Computed values

Calculations on an isolated sheet of CeLaTe6 (Amm2, #38) (1L) with PBE+D3(BJ) yield an electron work function of 4.80 eV.
With rSCAN, we obtain for the (110) surface of chalcopyrite AgAlSe2 (10.4-Å-thick slab) an EA of 4.02 eV.
Calculations on an isolated sheet of BiGeSbTe4 (R3m, #160) (2-layer stack) with rev-vdW-DF2 (remark: doubtful) yield an ionization energy of 4.84 eV.
When AlSb (phase not stated) is measured, the work function is 4.86 eV (single crystal, (110) face, n-type). Calculations on the (110) surface of AlSb (Cmcm, #63) (16.7-Å-thick slab) with PBE yield an electron work function of 4.64 eV.
Calculations on a neutral P vacancy (next to 3 Al and 1 Ga) in GaAlP2 (P3m1) (36-atom cell, from the pure elements) with WC (remark: doubtful: it includes the strain energy of another functional's geometry) yield a ΔEf of 3.90 eV.
Calculations on the (010) surface of ordered Sn0.5Ge0.5S (Cm, #8) (7.9-Å-thick slab) with PBE yield an EA of 3.72 eV.
Calculations on the (0001) surface of Fe3Ni2 (R-3m) (12.3 Å film) with EAM (force field) yield a surface energy of 1.99 J/m².
With LDA, we obtain for an isolated sheet of BiSbTe3 (P2/m, #10) (2-layer stack) an ionization energy of 5.07 eV.
Calculations on the (010) surface of In2N5Sc2Y (Immm, #71) (4.7-Å-thick slab) with PBEsol yield a surface energy of 0.97 J/m².
Calculations on the (11-20) surface of CuPt-ordered Ga2PAs (R3m) (6.0 Å film) with PET-OMAD-S (machine-learned potential) yield a surface energy of 0.72 J/m².
With PBEsol, we obtain for ordered Al2Sn0.5Si0.5O5 (Amm2, #38) a V/N of 10.2 Å³/atom.
With SevenNet-0 (machine-learned potential), we obtain for ordered Hf0.125Zr0.125Ti0.75N (Amm2, #38) an isotropic shear modulus μ (Hill approximation) of 124.1 GPa, a VRH-averaged elastic modulus E of 323.3 GPa, a frequency of the highest optical mode at Γ in the computed cell of 605.7 1/cm, a mixing energy relative to ZrTi3N4 and HfTi3N4 in the Cmmm structure of -0.648 meV atom⁻¹, a νH of 0.303 and a polycrystalline longitudinal sound velocity of 8.061 km s⁻¹.
Calculations on the (11-20) surface of Ba2OS (R-3m, #166) (6.2-Å-thick slab) with HSEsol yield a calculated Eg of 2.47 eV.
Calculations on Fe2P-type GePt2 (P-62m, #189) with LDA yield a mean density of states in a window of roughly ±0.4 eV centred on EF of 0.243 states/eV per atom.
Calculations on the (001) surface of ZrNi4As2 (P42/mnm) (3.7 Å film) with LDA yield an electron work function of 4.72 eV.
With LDA, we obtain for CaF4Mg (I41md, #109) a mixing energy relative to MgF2 and CaF2 in the P42/mnm structure of 35.49 meV atom⁻¹.
Calculations on the (010) surface of Ge3Pd5Pt (Amm2, #38) (5.8-Å-thick slab) with PBEsol yield a surface energy of 1.57 J/m².
With PBEsol, we obtain for the (010) surface of SiTi (Cmmm, #65) (10.3-Å-thick slab) a surface energy of 1.40 J/m².
Calculations on C3GeSi3Sn (Cm, #8) with PET-OMat-S (machine-learned potential) yield an isotropic shear modulus μ (Hill approximation) of 92.28 GPa, a VRH-averaged elastic modulus E of 225.9 GPa, a νH of 0.224 and a Vickers hardness HV from an empirical formula of 13.93 GPa.
Calculations on the (110) surface of LiIrGa2 (Fm-3m) (4.3 Å film) with LDA yield a mean density of states in a window of roughly ±0.2 eV centred on EF of 0.400 states/eV per atom.
In experiments on Ca3OSi (Pnma), the volume is 20.98 Å³/atom (diffraction). Calculations on Ca3OSi (Imma, #74) with PBEsol yield a V/N of 20.2 Å³/atom.
Calculations on a Sb-for-Ge substitution in CGe2Si (P-4m2, #115) (1/16 substitution) with r2SCAN yield an a of 3.608 angstrom, a cell length c of 5.151 angstrom, an average distance from the dopant site to its 4 nearest neighbors of 2.373 angstrom and a relative change in volume per atom of 2.188 %.
Calculations on the neutral H interstitial in antifluorite Li2S (Fm-3m, #225) (48-atom simulation cell) with PBEsol+D3(BJ) yield a total magnetic moment per cell of 1 Bohr magnetons.
Calculations on neutral antisite Sb on the Al sublattice (next to 3 P and 1 Sb) in ordered AlP0.5Sb0.5 (R3m, #160) (28-atom cell, chemical potentials of the pure elements) with SevenNet-0+D3(BJ) (machine-learned potential) yield a ΔEf of 1.32 eV.
With AM05, we obtain for the (10-10) surface of NbReSi (P-62m, #189) (6.0-Å-thick slab) (remark: doubtful: it includes the strain energy of another functional's geometry) a surface energy of 3.14 J/m².
Calculations on the (001) surface of C3Nb2Ta (I4/mmm, #139) (20.0-Å-thick slab) with r2SCAN (remark: doubtful: it includes the strain energy of another functional's geometry) yield a surface energy of 1.53 J/m².
With r2SCAN, we obtain for gamma-O7Si2Y2 an E_form of -3.55 eV atom⁻¹.
With SevenNet-l3i5 (machine-learned potential), we obtain for GeO15Sn2W3 (Cm, #8) (remark: doubtful: the cell and its end members may not have kept one structure) a mixing energy relative to SnWO5 and GeWO5 in the Cm structure of 1.441 meV atom⁻¹.
With HSE06, we obtain for ordered CdSe0.375S0.125Te0.5 (P3m1, #156) a calculated Eg of 1.06 eV.
Calculations on the (101) surface of PtRh (P4/mmm, #123) (20.3-Å-thick slab) with LDA (remark: doubtful: it includes the strain energy of another functional's geometry) yield a surface energy of 2.34 J/m².
With HSE06@PBE, we obtain for LiNO2 (Imm2, #44) a calculated direct gap Eg,dir of 4.272 eV.
Calculations on Cr2VO4 (Fd-3m) with TPSS yield a total magnetic moment per atom of 1.25 μB/atom.